Computed values

When a (010)-oriented surface of Cu3SbTe4 (space group Pmn2_1) (14.6 Å thick) is calculated with LDA, the electron work function is 5.15 eV.
Measurements on ZrSiO4 (I41/amd) find a C44 of 113.6 GPa (zircon, single crystal, set iii of three), a Poisson's ratio of 0.25 (zircon, 298 K), a longitudinal speed of sound of 8.935 km/s (zircon, single crystal, 298 K, Hill average from single-crystal elastic constants, ultrasonic pulse), a transverse speed of sound of 4.828 km/s (zircon, single crystal, 298 K, Hill average from single-crystal elastic constants, ultrasonic pulse) and a Debye temperature of 718 K (single crystal, from elastic constants, mean sound speed from measured single-crystal elastic constants). We ran rigid-ion Morse (force field) on zircon (ZrSiO4) and found that its elastic tensor component C44 is 101.9 GPa, its isotropic Poisson ratio (VRH) is 0.299, its polycrystalline P-wave velocity is 9.418 km/s, its aggregate shear-wave velocity V_S is 5.045 km/s and its elastic-constant Debye temperature T_D is 756.1 K.
We ran r²SCAN+rVV10 on Pt substituting for Ni in Cr3Ni (space group Pm-3n) (1 in 8) and found that its ΔE_sub is -0.39 eV.
We ran r²SCAN+D3(BJ)-ATM on a (100)-oriented surface of GdFeO3-type lanthanum titanium trioxide (11.2 Å thick) and found that its electron work function is 2.74 eV.
When a Si substitutional on Fe in D019 Fe3Ga (1-in-18 replacement) is calculated with HISS, the DOS within ~0.4 eV of E_F is 0.259 states/eV per atom, the DOS spin polarization near E_F is -17.25 %, the total spin moment m_s of the cell is 48.82 Bohr magnetons and the highest spin moment of any atom is 3.107 Bohr magnetons.
When a (010)-oriented surface of CuHg2InSe4 (space group Cm) (10.5 Å thick) is calculated with PBEsol, the IP is 4.95 eV.
We ran SevenNet-l3i5 (machine-learned potential) on a (001)-oriented surface of vanadium monoxide (VO) (space group P4/nmm) (8.9 Å thick) (remark: doubtful) and found that its γ_surf is 1.06 J m⁻².
When a Bi substitutional on Te in Cu2HgGeS3Te (space group Cm) (1-in-4 replacement) is calculated with r2SCAN, the lattice constant a is 8.085 angstrom, the lattice constant b is 7.986 angstrom, the c-axis length is 6.727 angstrom, the average distance from the dopant site to its 4 nearest neighbors is 2.679 angstrom and the volumetric strain based on volume per atom is 0.546 %.
When CoRhAs2 (space group P21/m) is calculated with WC, the DOS within ~0.2 eV of E_F is 0.639 states/eV per atom.
When a Li substitutional on Au (9-fold site) in BaAu3Si (space group I4mm) (1-in-15 replacement) is calculated with HISS, the DOS within ~0.4 eV of E_F is 0.299 states/eV per atom.
When a (100)-oriented surface of WMo2Co2 (space group I4mm) (10.8 Å thick) is calculated with PBEsol, the γ_surf is 3.37 J m⁻².
When Li substituting for Zn in PbCd2ZnSe4 (space group Cm) (1 in 4) is calculated with HSE06 (remark: doubtful: the run may have ended in a false, metastable or unconverged electronic or spin state), the calculated energy gap between occupied and unoccupied states is 0.000 eV, the total spin moment m_s of the cell is 0.000 Bohr magnetons and the highest spin moment of any atom is 0.086 Bohr magnetons.
We ran HSE06 on InSbGeTe4 (space group R3m) and found that its effective mass of electrons is 0.17 m₀.
We ran OFR2 on a Pb substitutional on Sn (next to 3 Au and 1 Sb) in Au2Sn2Sb (space group Cmc2_1) (1-in-12 replacement) and found that its DOS within ~0.4 eV of E_F is 0.406 states/eV per atom.
When a Pd substitutional on Au in Nb6RhAu (space group Pm-3) (1-in-4 replacement) is calculated with HSE06 (remark: doubtful: it includes the strain energy of another functional's geometry), the ΔE_sub is -0.40 eV.
We ran r2SCAN on an ultrathin sheet of vanadium(III) chloride (VCl3) (space group P-31m) (1L) and found that its conduction band minimum below the vacuum level is 6.11 eV.
We ran HISS on ordered ZnSnAs0.5Sb1.5 (space group C2) and found that its calculated width of the largest electronic gap close to E_F is 0.803 eV and its calculated energy gap between occupied and unoccupied states is 0.803 eV.
We ran r2SCAN on a neutral As-site vacancy in Al4NPAs2 (space group Pmm2) (cell size N_atoms = 32) and found that its DOS within ~0.4 eV of E_F is 0.112 states/eV per atom.
We ran SevenNet-0 (machine-learned potential) on Cu3Nb2O8 (space group P-1) (remark: not the ground state) and found that its volume is 12.2 Å3/atom.
We ran rVV10 on a neutral O-site vacancy in FeAs2O (space group Pmc2_1) (cell size N_atoms = 32) and found that its total spin moment m_s of the cell is 0.000 Bohr magnetons and its highest spin moment of any atom is 2.939 Bohr magnetons.
When a neutral Ti vacancy (site 1 of 2) in Zr2Ti3CrN6 (space group C2/m) (24-atom cell) is calculated with TM, the DOS within ~0.4 eV of E_F is 0.339 states/eV per atom, the DOS spin polarization near E_F is -3.15 %, the total spin moment m_s of the cell is 4.083 Bohr magnetons and the highest spin moment of any atom is 2.218 Bohr magnetons.
When Hf2ZrSiC4 (space group P3m1) is calculated with HSE06, the volume is 14.6 Å3/atom.
We ran r2SCAN on a neutral Sb vacancy in RbSbO2 (space group C2/c) (32-atom cell) and found that its total spin moment m_s of the cell is 1 Bohr magnetons and its highest spin moment of any atom is 0.201 Bohr magnetons.
We ran r2SCAN on a Ni substitutional on Ag (site 2 of 2) in Ba2Ag2Se3 (space group P-1) (1-in-8 replacement) and found that its lattice constant a is 4.384 angstrom, its lattice constant b is 8.455 angstrom, its c-axis length is 11.36 angstrom, its average distance from the dopant site to its 6 nearest neighbors is 2.717 angstrom and its volumetric strain based on volume per atom is -1.294 %.